First-principles data

| crystal | symmetry | case | functional | remark | result | measured |
|---|---|---|---|---|---|---|
| tetragonal In5GaP2As4 | P4mm | - | r2SCAN meta-GGA | - | ΔEf -0.09 eV atom⁻¹ | - |
| Na2ScBiSe2S2 | P2/m | - | v2-sregTM | doubtful | CBM effective mass 0.80 m0 | - |
| monoclinic C7H8Cl2O4 | C2 | - | HSE06+D3 | - | theoretical minimum direct energy gap 5.352 eV | - |
| tetragonal VSn2 | I4/mcm | - | SevenNet-l3i5 (machine-learned potential) | - | volume 20.6 A^3/atom | VSn2 (Fddd): volume = 20.24 Å³/atom (diffraction) |
| zincblende Si0.5Sn0.5 | - | biaxially strained by -0.75% in the (111) plane | HSE06 hybrid DFT | doubtful | CBM effective mass 0.26 m0 | - |
| SrPtAu4 | P-6m2 | on the lattice of SrPtCu4 | PBEsol+SOC | - | N(E) within ~0.2 eV of EF 0.196 states/eV per atom | - |
| ZrGaSn2 | I4/mmm | - | PET-OMAD-S (machine-learned potential) | - | incompressibility 87 GPa | - |
| rhombohedral Bi2S2Se | R-3m | - | LDA (VWN) | - | CBM effective mass 0.16 m0 | - |
| B3 beryllium telluride | - | +2.25% shear, axes [110] and [001] | r2SCAN meta-GGA | - | energy relative to the unstrained structure 1.870 meV/atom; shear stress 1.174 GPa | - |
| monoclinic Hg6Zn4Se2TeS7 | Pm | in the unit cell of Cd6Zn4Se2TeS7 | B3LYP | doubtful | theoretical band-gap energy 0.49 eV | - |
| silicon-V | - | - | PET-MAD-S 1.6 (machine-learned potential) | - | volume 14.8 A^3/atom | Si (Fd-3m): volume = 20.02 Å³/atom (298 K, diffraction) |
| tetragonal Y3ZrRh4 | P4/mmm | - | r2SCAN meta-GGA | - | a-axis length 3.350 Å; lattice parameter c 13.86 Å; theoretical density 8.217 g/cm³; mean nearest-neighbour (NN) spacing 2.888 Å; minimum distance from Y to its nearest neighbors 2.926 Å; maximum first-shell Y–neighbour separation r_max 3.494 Å | - |
| orthorhombic La2NiPdZn | Imm2 | - | r2SCAN meta-GGA | - | N(E) within ~0.2 eV of EF 0.749 states/eV per atom | - |
| orthorhombic tungsten phosphide | - | - | DFT (PBEsol) | - | volume 14.3 A^3/atom | volume = 14.39 Å³/atom (diffraction) |
| Ti2CrIr2NiIn2 | P-4m2 | - | PBEsol+SOC | - | net magnetization 0.15 Bohr magnetons per atom | - |
| tetragonal Zr2GeAs3 | P-4m2 | - | HSE06 hybrid DFT | without LO-TO splitting | highest Γ-point phonon frequency 231 1/cm | - |
| K2TeF2Cl4 | I4/mmm | - | DFT (PBEsol) | - | CBM effective mass 0.74 m0 | - |
| tetragonal cesium tetrachloromanganate(II) (Cs2MnCl4) | I4/mmm | - | DFT (PBEsol) | not the ground state | ΔEf -1.68 eV atom⁻¹ | Cs2MnCl4 (phase not stated): formation enthalpy = -333.8 kcal/mol, or -2.068 eV/atom (298 K, solution calorimetry) |
| tetragonal Ga8N7Sb | I-42m | - | r2SCAN meta-GGA | - | theoretical density 6.164 g/cm³; mean nearest-neighbour (NN) spacing 2.016 Å; a-axis length 4.740 Å; lattice parameter c 18.64 Å; mean distance between the nitrogen site and the 4 closest atoms 2.002 Å | - |
| HfTiMo2N2 | Pm | +4.5% shear strain between [001] and [010] | HSE06 hybrid DFT | - | N(E) within ~0.2 eV of EF 0.319 states/eV per atom | - |
| Au | Fm-3m | -1.5% biaxial strain in the (111) plane | AM05 | - | N(E) within ~0.2 eV of EF 0.289 states/eV per atom; ⟨vF⟩ 13.29 10⁵ m/s | - |
| orthorhombic WNi | Pmma | - | optB88-vdW | - | volume 13.4 A^3/atom | - |
| orthorhombic BaBiCuSe3 | Cmcm | - | WC | - | theoretical minimum direct energy gap 1.159 eV | - |
| monoclinic LuBiO4 | P2_1/c | - | DD-RSH-CAM | - | theoretical band-gap energy 3.27 eV | - |